Computed values

LaRhGa4Si2 (P4/mmm); PBEsol; V/N 17.9 Å3/atom
Ru2NiAl (Fm-3m), +0.5% (001) biaxial strain; optPBE-vdW; V/N 13.2 Å3/atom
chalcopyrite zinc silicon diarsenide, -2.4% (110) biaxial strain; r2SCAN; V/N 20.8 Å3/atom
BeCu4S5 (R3m), +1% (11-20) biaxial strain; PBEsol; V/N 16.5 Å3/atom
Ge9Sn (I-4), -0.8% (001) biaxial strain; PBEsol; V/N 23.8 Å3/atom
Ta4TiNbFe2 (P4/mmm); PBEsol; V/N 15.5 Å3/atom
TiMo2TaSi4 (Pmm2), -1.2% (100) biaxial strain; SevenNet-0 (machine-learned potential); V/N 15.4 Å3/atom
Ta2TiNb12 (I4/m), uniaxially strained by -2.25% along [001]; PBEsol; V/N 17.3 Å3/atom
Au7Ni2 (P-31m); HSE06; V/N 16.1 Å3/atom
CsCuF6 (R-3); HSE06 (remark: doubtful: two programs disagree under PBEsol); V/N 17.9 Å3/atom
Nb3Au2 (I4/mmm); PBEsol; V/N 17.3 Å3/atom; vs lab value: volume 17.34 Å³/atom (diffraction)
In3AlP3As (P3m1), -2.25% (0001) biaxial strain; PET-MAD-S 1.6+D3(BJ) (machine-learned potential); V/N 23.8 Å3/atom
LiZrNiIn (P4/nmm); PBEsol; V/N 16.5 Å3/atom
HI (hydrogen iodide) (Fm-3m), at 1.5 gigapascals; r2SCAN+rVV10; V/N 17.9 Å3/atom; vs lab value: HI (C2/c) at ambient pressure: volume 28.91 Å³/atom (diffraction)
VRh (P4/mmm); LDA; V/N 12.9 Å3/atom; vs lab value: volume 13.58 Å³/atom (diffraction)
Rh3Zn (Imm2); PBEsol; V/N 13.4 Å3/atom